The (100) face of AgCu2PSe4 (I-42m) (film thickness 14.3 Å) was studied in N12-SX, where its ionisation energy equals 5.78 eV. Within HSE06@PBE, the (100) face of rutile germanium dioxide (film thickness 8.9 Å) is found to have an ionisation energy of 9.79 eV. Within HSE, the (10-10) face of Ru5Co (R32) (film thickness 6.6 Å) is found to have a magnetic moment per atom of 0.92 μB/atom. Within r²SCAN, the (100) face of CaCo2Sn2 (I4/mmm) (film thickness 8.3 Å) is found to have a mean nearest-neighbour distance of 2.585 Å, a slab thickness d between the centres of the outermost atoms of 7.830 Å and a closest atom–atom distance of 2.394 Å. LiSr4Ta3O12 (Im-3m) was studied in GGA-PBEsol, where its volume per atom equals 12.8 A^3/atom. Within HSEsol, the (100) face of MgMo2Si2 (P4/mbm) (film thickness 9.9 Å) is found to have a work function Φ of 4.24 eV. Within r²SCAN, Pt2Au4GaSn5 (P1) (close pair) is found to have a mean density of states in a window of roughly ±0.4 eV centred on EF of 0.352 states/eV per atom and a pair interaction energy (negative = attractive) of -0.100 eV. Within HSE, Ga substituting for Ge (next to 4 Au and 4 Hf) in HfZrAu2Ge4 (P4mm) (1 in 16) is found to have a mean density of states in a window of roughly ±0.4 eV centred on EF of 0.358 states/eV per atom. Within HSE, the (11-20) face of ZrAuIn (P63mc) (film thickness 6.9 Å) is found to have a work function Φ of 4.49 eV. Within GGA-PBEsol, the (110) face of α-zirconium monosilicide (film thickness 9.9 Å) is found to have a mean density of states in a window of roughly ±0.2 eV centred on EF of 0.448 states/eV per atom. Within HSE, the (10-10) face of ordered PdIn0.5Ga0.5 (P63/mmc) (film thickness 10.8 Å) is found to have a work function Φ of 4.38 eV. The (100) surface of SrNi2Si (Pmmn) (4.0 Å film) was studied in PET-OMat-S (machine-learned potential), where its surface energy γ equals 1.16 J/m². Within HSE03, the (001) face of TiNiSi-type YPdAl (film thickness 7.7 Å) is found to have a theoretical band-gap energy of 0.00 eV. Neutral antisite vanadium on the chromium sublattice in VCr4Al (F-43m) (24-atom supercell) was studied in DFT-LDA, where its mean density of states in a window of roughly ±0.4 eV centred on EF equals 0.614 states/eV per atom. Within optB88-vdW, Ca substituting for Zr in BaZrO3 (I4/mcm) (1 in 8) (remark: doubtful: the moment doesn't fit the electron count, so bands are partly filled on this k-mesh) is found to have a theoretical largest Eg near the Fermi energy of 3.302 eV and a theoretical E_gap (HOMO-LUMO) of 0.000 eV. Experiment gives undoped BaZrO3 (perovskite, Pm-3m) a band gap of 5.0 eV (powder, optical spectroscopy). The (110) face of Sc2MoMn (P4mm) (film thickness 6.4 Å) was studied in HSE (remark: doubtful: it includes the strain energy of another functional's geometry), where its surface energy γ equals 1.71 J/m². Within PBEsol+DMFT, K_{Sr} (site 1 of 2) in Sr2CuO2ClBr (I4mm) (sublattice concentration 1/10) is found to have a largest long-lived d-shell local moment in the paramagnetic state of 0.514 Bohr magnetons and a highest instantaneous on-site magnetic moment of the d electrons of 0.895 Bohr magnetons. Co substituting for Ni in Ir2NiCu2Al3 (Cmm2) (1 in 4) was studied in r2SCAN+rVV10 (remark: doubtful: it includes the strain energy of another functional's geometry), where its ΔE_sub equals 0.23 eV. Within r²SCAN, H_{i}⁰ in ZnBi2MnO6 (R3) (vs. pure elements, 30 atoms/cell) is found to have a defect formation enthalpy ΔHf of 0.34 eV. A neutral Au-on-Sn antisite (next to 4 Au, 3 Sb and 3 Sn) in Au2InSn2Sb (R3m) (24-atom cell) was studied in r²SCAN, where its average displacement of first-nearest-neighbor atoms away from the defect site equals -0.050 Å and its maximum host-atom displacement equals 0.177 Å. Within HSE12, the (11-20) surface of HgSnBi2 (R-3m) (6.6 Å film) (remark: doubtful: it includes the strain energy of another functional's geometry) is found to have a surface energy γ of 0.34 J/m². Within DFT-LDA, a neutral Si-on-Sn antisite (site 4 of 6) in Sn6GeSi3 (P1) (30-atom cell) is found to have a mean density of states in a window of roughly ±0.4 eV centred on EF of 0.153 states/eV per atom. Ta_{Mo} in HfMoSi (P31m) (sublattice concentration 1/9) was studied in GGA-PBEsol, where its mean density of states in a window of roughly ±0.4 eV centred on EF equals 0.832 states/eV per atom. The (010) surface of BaCaZn (C2/m) (4.4 Å film) was studied in PET-OMAD-S (machine-learned potential), where its surface energy γ equals 0.40 J/m². The (110) surface of HfMnIr2 (Fm-3m) (4.4 Å film) was studied in r²SCAN, where its work function Φ equals 4.29 eV. Within r²SCAN, the (100) surface of HfRuSi (Pnma) (9.5 Å film) is found to have a work function Φ of 4.78 eV. Within HSE, LaPt2ZnSi (P4/nmm) is found to have a theoretical band-gap energy of 0.00 eV. AuIn2 (Fm-3m) was studied in HSE, where its mean density of states in a window of roughly ±0.4 eV centred on EF equals 0.304 states/eV per atom. Within HSE, Sn substituting for Sb (site 4 of 7) in InGa5AlSb7 (Cm) (1 in 21) (remark: doubtful: it includes the strain energy of another functional's geometry) is found to have a ΔE_sub of 0.94 eV. Within GGA-PBEsol, the (101) face of TaMoN (P4/nmm) (film thickness 5.7 Å) is found to have a work function Φ of 4.57 eV. In3GaPSb3 (P1) was studied in HSE, where its theoretical largest Eg near the Fermi energy equals 0.356 eV and its theoretical E_gap (HOMO-LUMO) equals 0.356 eV. The (100) face of ordered Ga0.5Al0.5N (Pca21) (film thickness 10.9 Å) was studied in HSE06@PBE, where its conduction band minimum below the vacuum level equals 3.10 eV.